{"compound": "monoclinic NiCr₃(PO₄)₄", "space_group": "Pm", "method": "r²SCAN+U", "mean electron mass [electron masses]": 6.90}
{"compound": "tetragonal Rh-Fe-Al compound Rh₂FeAl", "space_group": "P4/mmm", "method": "r2SCAN meta-GGA", "energy of formation [eV per atom]": -0.70}
{"compound": "monoclinic potassium zirconium fluoride K₅Zr₂F₁₃", "space_group": "C2/m", "method": "HSE06 hybrid DFT", "theoretical least direct gap [eV]": 8.67, "theoretical band gap with spin-orbit coupling [eV]": 8.64}
{"compound": "hexagonal Ce-Pd-Al compound CePdAl", "space_group": "P6̄2m", "method": "r2SCAN meta-GGA", "wavelength (dip in reflectance) [nm]": 420, "reflectance (dip in reflectance) [%]": 42}
{"compound": "Sr2Pt3AuAs4", "space_group": "P-4m2", "method": "r2SCAN meta-GGA", "electrons per atom (filled shells, Pt 5d)": 9.0, "band centre from the Fermi level (filled shells, Pt 5d) [eV]": -3.55, "electrons per atom (filled shells, Au 5d)": 9.7, "band centre from the Fermi level (filled shells, Au 5d) [eV]": -4.82, "electrons per atom (filled shells, As 4s)": 1.8, "band centre from the Fermi level (filled shells, As 4s) [eV]": -11.41}
{"compound": "Ti3Fe2Pd", "space_group": "P4/mmm", "method": "r2SCAN meta-GGA", "net moment [μB per atom]": 0.00}
{"compound": "monoclinic nickel gold aluminum oxide NiAu₂AlO₆", "space_group": "C2/c", "method": "r²SCAN+U", "net moment [μB per atom]": 0.00}
{"compound": "orthorhombic sodium indium iodide NaIn₂I₃", "space_group": "Immm", "method": "r²SCAN+rVV10 shifted to the HSE06 gap", "theoretical onset above band gap [eV]": 0.41, "onset of direct absorption at 10 per μm [eV]": 2.96, "direct absorption at 589 nm [per μm]": 0.00, "efficiency of an ideal solar cell 0.5 μm thick by direct absorption [%]": 11.4}
{"compound": "rhombohedral Ba-Rh-Cu-Zn compound BaRhCuZn", "space_group": "R3m", "method": "r2SCAN meta-GGA", "electrons per atom (filled shells, Ba 5p)": 6.0, "band centre from the Fermi level (filled shells, Ba 5p) [eV]": -13.88, "electrons per atom (filled shells, Rh 4d)": 8.9, "band centre from the Fermi level (filled shells, Rh 4d) [eV]": -1.98, "electrons per atom (filled shells, Cu 3d)": 9.8, "band centre from the Fermi level (filled shells, Cu 3d) [eV]": -3.00}
{"compound": "hexagonal silver(III) fluoride (AgF₃)", "space_group": "P6₁22", "method": "r2SCAN meta-GGA", "mean Bader charge (Ag) [e]": 1.58, "mean Bader charge (F) [e]": -0.53}
{"compound": "orthorhombic barium copper silicide Ba₃CuSi₂", "space_group": "Pnma", "method": "r2SCAN meta-GGA", "states at the Fermi level [per eV per atom]": 0.57}
{"compound": "triclinic CdGa₂TeSe₃", "space_group": "P1", "method": "HSE06 hybrid DFT", "theoretical band gap [eV]": 2.18}
{"compound": "orthorhombic rubidium plutonium fluoride RbPu₂F₇", "space_group": "Cmmm", "method": "r2SCAN meta-GGA", "site moments (Pu) [μB]": 4.38}
{"compound": "monoclinic cesium lead sulfide Cs₂Pb₃S₄", "space_group": "C2/c", "method": "r²SCAN+rVV10", "energy above hull [meV/atom]": 64, "cohesive energy [eV/atom]": 3.41, "density [g/cm³]": 5.64, "formation energy with spin-orbit coupling [eV/atom]": -0.779}
{"compound": "SiAs", "space_group": "Cmc21", "measured": "SiAs (C2/m): band gap = 1.45 eV (powder, diffuse reflectance)", "method": "r²SCAN+rVV10", "theoretical least direct gap [eV]": 1.60}
{"compound": "NaAc2US6", "space_group": "R3", "method": "r²SCAN+rVV10", "net moment [μB per atom]": 0.00}
{"compound": "orthorhombic strontium gold tin silicide Sr₂Au₆SnSi", "space_group": "Pmmn", "method": "r2SCAN meta-GGA", "plasma frequency [eV]": 4.02, "rms Fermi velocity [×10⁵ m/s]": 6.46, "resistivity times mean free path [×10⁻¹⁶ Ω m²]": 21.0, "lowest plasma frequency [eV]": 3.38, "highest plasma frequency [eV]": 4.86, "resistivity times mean free path along best axis [×10⁻¹⁶ Ω m²]": 15.3}
{"compound": "tetragonal lanthanum zinc gallium germanide La₂Zn₄Ga₃Ge", "space_group": "P4̄m2", "method": "r2SCAN meta-GGA", "theoretical band gap [eV]": 0.00}
{"compound": "monoclinic lutetium molybdenum oxide Lu₂MoO₆", "space_group": "C2/c", "method": "r2SCAN meta-GGA", "elastic constant (C44) [GPa]": 51.4, "elastic constant (C55) [GPa]": 69.5, "elastic constant (C66) [GPa]": 36.3, "elastic constant (C15) [GPa]": 26.1, "elastic constant (C25) [GPa]": 1.2, "elastic constant (C35) [GPa]": 3.7}
{"compound": "tetragonal KTaCl₂F₄", "space_group": "P4₂/mcm", "method": "r2SCAN meta-GGA", "field gradient Vzz (F) [×10²¹ V/m²]": 4.02, "field gradient's asymmetry (F)": 0.50}
{"compound": "tetragonal Pd-Cu-Bi compound Pd₅Cu₂Bi", "space_group": "I4/mmm", "method": "r2SCAN meta-GGA", "interband ε2 (3 eV)": 10, "interband ε2 (5 eV)": 6.2}
{"compound": "monoclinic silver zinc cobalt fluoride AgZnCoF₆", "space_group": "Cc", "method": "r²SCAN+U", "volume [Å³ per atom]": 13.4}
{"compound": "orthorhombic Sr-Pt-Sn compound SrPtSn₄", "space_group": "Cmcm", "method": "r2SCAN meta-GGA", "energy of formation [eV per atom]": -0.47}
{"compound": "orthorhombic cesium copper zinc sulfide CsCuZnS₂", "space_group": "Cmme", "method": "r²SCAN+rVV10", "field gradient Vzz (Cs) [×10²¹ V/m²]": -2.07, "field gradient's asymmetry (Cs)": 0.26, "quadrupole coupling size (Cs) [MHz]": 0.171, "highest NQR line (Cs) [MHz]": 0.036, "field gradient Vzz (Cu) [×10²¹ V/m²]": -11.3, "field gradient's asymmetry (Cu)": 0.29}